Computed values

rev-vdW-DF2 gives a sheet of MoS2 an electron affinity χ of 4.38 eV.
rev-vdW-DF2 predicts that S2SnZn [P4mm] has a volume per atom of 22.4 A^3/atom.
PBEsol+D3(BJ) predicts that ZnSnO2 [I4mm] has an enthalpy of formation of -1.36 eV/atom.
PBE+D3 predicts that antiperovskite BrLi3O (remark: without LO-TO splitting) has a highest-frequency Γ mode without LO–TO splitting of 507 cm^-1.
PET-OMat-S (machine-learned potential) predicts that FeLaO6Ru2 [R3] has a shear modulus (VRH average) of 44.21 GPa, a Young's modulus (Voigt–Reuss–Hill average) of 122.0 GPa, an elastic stiffness coefficient c11 of 263.2 GPa, an elastic stiffness coefficient c12 of 169.8 GPa, an elastic stiffness coefficient c13 of 137.2 GPa and an elastic stiffness coefficient c33 of 173.4 GPa.
r2SCAN meta-GGA predicts that MoSeTe [P-6m2] (+1.5% (0001) biaxial strain) (remark: doubtful) has a m_e* of 0.70 mₑ.
HSE06@PBE predicts that Li8O6Sn [R-3] has a theoretical band gap E_g of 5.81 eV.
PBEsol+D3(BJ) gives AlAs3GaIn [Imm2] a m_e* of 0.04 mₑ.
DFT (PBEsol) gives Cl4Cs6O [R-3c] (+2% strain along [0001], no Poisson relaxation) an elastic strain energy of 1.215 meV per atom and a uniaxial stress σ (positive in tension) of 0.508 GPa.
DFT (PBEsol) gives TaNO [C2/m] (-1.6% uniaxial strain along [001]) a m_e* of 1.10 mₑ.
DFT (PBE) gives rock-salt AlAs [Fm-3m] (remark: without LO-TO splitting) a highest-frequency Γ mode without LO–TO splitting of 176 cm^-1. As measured, AlAs (zinc blende, F-43m) has a highest zone-centre phonon of 363 cm⁻¹ (Raman).
SevenNet-l3i5 (machine-learned potential) predicts that AlB2Re2 [Cmmm] has a volume per atom of 11.1 A^3/atom.
DFT (PBEsol) predicts that w-BN [P63mc] (-1.5% uniaxial strain along [11-20]) has a lowest optical phonon frequency at Γ (imaginary shown as negative) of 468.7 cm^-1 and a mean electronic dielectric constant ε_∞ of 4.639. Measurements on unstrained BN (phase not stated) find an electronic permittivity of 4.5 (optical dielectric constant).
PET-MAD-S 1.6 (machine-learned potential) predicts that AlGa2SbAs2 [P3m1] (+1% biaxial strain in the (10-10) plane) has a volume per atom of 25.2 A^3/atom.
BLYP predicts that Li3Ag [Fm-3m] (+2.4% biaxial strain in the (001) plane) has a volume per atom of 17.1 A^3/atom.
PBE+D3(BJ) gives S3SeSnZr [P3m1] (external pressure of 1.5 GPa) an a of 3.649 Å, a lattice parameter c of 11.45 Å, a calculated density of 4.846 g cm⁻³, an average nearest-neighbour interatomic distance of 2.577 Å, a shortest Se–neighbor distance in the first coordination shell of 2.679 Å and a longest Se bond length in the first coordination shell of 2.679 Å.
PET-OMat-S (machine-learned potential) predicts that C2GePb [P-4m2] (uniaxial [110] strain of +2%) has a lowest optical phonon frequency at Γ (imaginary shown as negative) of 131.9 cm^-1.
vdW-DF-cx gives PtSi8Ti6Zr [Pm] a theoretical band gap E_g of 0.00 eV.
DFT-LDA gives BaO6PbV2 [P-6m2] (remark: doubtful: it includes the strain energy of another functional's geometry) an enthalpy of formation of -2.64 eV/atom.
DFT (PBEsol) predicts that CoS2 [Pa-3] has a volume per atom of 13.1 A^3/atom. In experiments on it, the volume is 14.16 Å³/atom (295 K, diffraction).
DFT (PBE) predicts that Pt5InAs [P4/mmm] has a density of electronic states g(E) within roughly 0.2 eV on either side of the Fermi level of 0.183 states/eV per atom.
r2SCAN meta-GGA predicts that Mo3N4Ta [C2/m] has an enthalpy of formation of -0.65 eV/atom.
GFN1-xTB (tight binding) gives Ge5Si [Imm2] (remark: doubtful: the gap is so narrow that the bands may be inverted) a directional harmonic mean hole mass ⟨1/m_h*⟩⁻¹ of 0.063 mₑ.
DFT (PBE) gives AlBi2O6Ru [P4/mmm] (external pressure of 8 GPa) a density of electronic states g(E) within roughly 0.2 eV on either side of the Fermi level of 0.328 states/eV per atom, a spin polarization near the Fermi level of -15.01 % and a maximum spin magnetic moment on a single atom of 0.543 μ_B.